Calculated properties

compound & space group & system & method & remark & result & experiment \\
\hline
clathrate-I Ba$_4$Au$_3$Ge$_{20}$ & - & - & revPBE & - & longitudinal velocity of sound 3.55 km s⁻¹; transverse sound velocity v$_t$ 1.82 km s⁻¹; T$_D$ 207 K & Debye temperature 251 K (type-I clathrate, diffraction, powder XRD ADPs) \\
Na$_2$O$_2$ & P$\bar{6}$2m & - & BEEF-vdW & - & ΔE$_f$ -1.1 eV atom⁻¹ & formation enthalpy -119.2 kcal/mol (298 K) \\
PbCl2-type BaBr$_2$ & - & geometry optimized at the r²SCAN+rVV10 level & G₀W₀@r2SCAN, plus r2SCAN's shift by spin-orbit coupling & - & computed direct band gap 6.61 eV & - \\
chalcopyrite MnGeAs$_2$ & - & - & DFT (PBE) & - & V/N 24 A^3/atom & - \\
rutile MgF$_2$ & - & - & r2SCAN+D3 & - & C$_{33}$ 212 GPa; C$_{44}$ 57.5 GPa; C$_{66}$ 105 GPa & C33 204.7 GPa (sellaite, single crystal), C44 55.4 GPa (single crystal), C66 95.7 GPa (sellaite, single crystal) \\
B2 ScAl & - & - & BLYP & - & lattice parameter a 3.414 angstrom & a = 3.45 Å (CsCl type, 298 K) \\
rock-salt TmAs & Fm$\bar{3}$m & - & BLYP & - & V/N 25 A^3/atom & volume 23.28 Å³/atom (diffraction) \\
braunite (Mn$_7$SiO$_{12}$) & - & - & r2SCANh & - & isotropic shear modulus 75.5 GPa; isotropic Young's modulus 201 GPa; orientation-averaged Poisson's ratio 0.328; C$_{11}$ 291 GPa; C$_{12}$ 138 GPa; C$_{13}$ 143 GPa & - \\
kamiokite (Fe$_2$Mo$_3$O$_8$) & - & - & rev-vdW-DF2 & - & lattice parameter a 5.791 angstrom; c-axis length 9.842 angstrom & a = 5.781, c = 10.06 Å (diffraction) \\
perovskite KZnF$_3$ & - & - & vdW-DF-cx & - & lattice parameter a 4.072 angstrom & a = 4.056 Å (cubic perovskite) \\
gadolinium orthoferrite & Pnma & - & rVV10 & in its own antiferromagnetic order & magnetic moment per atom 0.0 μB per atom & saturation moment per atom 0.0098 μB (orthoferrite, in a saturating field, weak ferromagnetic moment of canted antiferromagnet) \\
CrS & C2/c & - & revPBE+D3 & D3 may have made this false & m$_{spin}$(Cr) 3.04 μB & ordered moment 3.4 μB (for Cr, 77 K) \\
SnGeS$_3$ & P2$_1$/c & - & revPBE+D3 & - & lattice parameter a 7.066 angstrom; b lattice parameter 9.841 angstrom; c-axis length 6.866 angstrom; β angle 105.15 deg & b = 10.22, c = 6.873 Å (on the paper's own axes) \\
YGa & Cmcm & - & BEEF-vdW & - & ΔE$_f$ -0.6 eV atom⁻¹ & formation enthalpy -140 kJ/mol (powder, high-temperature direct synthesis calorimetry) \\
alpha-GeSe & Pnma & geometry optimized at the r²SCAN+rVV10 level & r2SCAN+rVV10 with independent particles and r2SCAN+rVV10's gap & - & ion-clamped dielectric constant 13.4 & - \\
Ca3Al2Si3O12 & Ia-3d & - & r2SCAN, at 300 K with vibrations & - & V/N 11 A^3/atom & volume 10.40 Å³/atom (diffraction) \\
GdIn$_3$ & Pm$\bar{3}$m & - & r2SCAN meta-GGA & - & lattice parameter a 4.639 angstrom & a = 4.607 Å (single crystal, 295 K, X-ray diffraction) \\
hcp Re & P6$_3$/mmc & - & BLYP & - & C$_{33}$ 580 GPa; C$_{44}$ 131 GPa; C$_{66}$ 150 GPa & C33 717 GPa (hexagonal, single crystal, 293 K, ultrasonic), C44 168.5 GPa (hexagonal, single crystal, 293 K, ultrasonic), C66 171.4 GPa (hexagonal, single crystal, 298 K) \\
CaZnOS & P6$_3$mc & - & vdW-DF2 & - & ΔE$_f$ -2.1 eV atom⁻¹ & - \\
C15 LuIr$_2$ & - & - & revPBE+D3 & - & ΔE$_f$ -0.8 eV atom⁻¹ & - \\
Pb4(BO3)2(SO4) & P21/c & - & SCAN & - & lattice parameter a 6.959 angstrom; b lattice parameter 15.866 angstrom; c-axis length 9.561 angstrom; β angle 109.77 deg & - \\
wurtzite ZnO & P63mc & - & MS2 & without LO-TO splitting & highest-frequency Γ mode without LO–TO splitting 546 1/cm & highest zone-centre phonon 552 cm⁻¹ (the silent B1 mode, at 10 K, by inelastic neutron scattering, on a single crystal) \\
LaNiC$_2$ & Amm2 & - & rVV10 & - & ΔE$_f$ -0.3 eV atom⁻¹ & - \\
NaSb & P21/c & on the r2SCAN+rVV10 structure & G₀W₀@PBE & - & computed energy gap 0.9 eV & band gap 0.82 eV \\